First-principles data

DFT (PBEsol) predicts that the O_N defect in willemite-II trisilicon tetranitride (1 in 16) has a length of lattice vector a of 6.474 Å, a mean dopant–neighbour distance over the 3 closest atoms of 1.820 Å and a relative change in mean atomic volume of 0.764 %.
rev-vdW-DF2 predicts that As substituting for Te (site 4 of 5) in W2Mo2Se3Te5 (P3m1) (6.67% As) has a length of lattice vector a of 3.441 Å, a c of 27.07 Å, a mean dopant–neighbour distance over the 3 closest atoms of 2.552 Å and a relative change in mean atomic volume of -1.468 %.
DFT (PBE) predicts that tetragonal Fe2CoPd (P4/mmm, no. 123) has a length of lattice vector a of 2.744 Å, a c of 6.740 Å, a calculated density of 9.063 g/cm³, a mean nearest-neighbour (NN) spacing of 2.515 Å and a shortest interatomic distance of 2.457 Å.
DFT (PBEsol) gives rhombohedral In2Ga2AlAs5 (R3m, no. 160) a length of lattice vector a of 4.124 Å, a c of 50.61 Å, a calculated density of 5.151 g/cm³, a mean nearest-neighbour (NN) spacing of 2.484 Å and a shortest interatomic distance of 2.443 Å.
DFT (LDA) gives the Sn_Ga defect (site 2 of 2) in monoclinic InGaAlAs3 (Cm, no. 8) (1 in 6) a length of lattice vector a of 15.13 Å, a unit-cell parameter b of 4.100 Å, a c of 9.719 Å, a mean dopant–neighbour distance over the 4 closest atoms of 2.621 Å and a relative change in mean atomic volume of 1.884 %.
DFT (PBEsol) predicts that a (101) slab of MnFe (about 8 Å thick ({111} on the underlying cubic axes)) (remark: doubtful) has a length of lattice vector a of 2.425 Å, a unit-cell parameter b of 4.200 Å, a mean nearest-neighbour (NN) spacing of 2.304 Å and an out-of-plane distance between the outermost atoms of 5.810 Å.
DFT (r2SCAN) gives the Sb_Si defect (next to 7 Co, 5 Ge and 1 Si) in monoclinic Co2GeSi (P21, no. 4) (25% Sb) a length of lattice vector a of 4.537 Å, a unit-cell parameter b of 4.553 Å, a c of 9.256 Å, a mean dopant–neighbour distance over the 13 closest atoms of 2.718 Å and a relative change in mean atomic volume of 6.204 %.
DFT (PBE) predicts that the Te_As defect in monoclinic In3AsSb2 (Cm, no. 8) (1 in 5) has a length of lattice vector a of 8.011 Å, a unit-cell parameter b of 13.86 Å, a c of 4.644 Å, a mean dopant–neighbour distance over the 4 closest atoms of 2.976 Å and a relative change in mean atomic volume of 2.420 %.
DFT (PBEsol) gives orthorhombic LaMnSi2 (Cmcm, no. 63) a length of lattice vector a of 4.107 Å, a unit-cell parameter b of 17.52 Å and a c of 3.992 Å. Measurements on LaMnSi2 (Cmcm) find a = 4.191, b = 17.68, c = 4.073 Å (293 K, diffraction, on the paper's own axes).
DFT (PBEsol) gives orthorhombic HfZrN2 (Pmma, no. 51) a length of lattice vector a of 5.413 Å, a unit-cell parameter b of 3.144 Å and a c of 5.444 Å.
DFT (PBE) gives a (001) slab of W2MoSi6 (about 10 Å thick ({100} on the underlying tetragonal axes)) a length of lattice vector a of 3.225 Å, a unit-cell parameter b of 7.868 Å, a mean nearest-neighbour (NN) spacing of 2.573 Å and an out-of-plane distance between the outermost atoms of 7.996 Å.
DFT (PBE) gives the Au_Ni defect in C15 HfNi2 (1 in 16) a length of lattice vector a of 6.978 Å, a mean dopant–neighbour distance over the 6 closest atoms of 2.552 Å and a relative change in mean atomic volume of 2.398 %.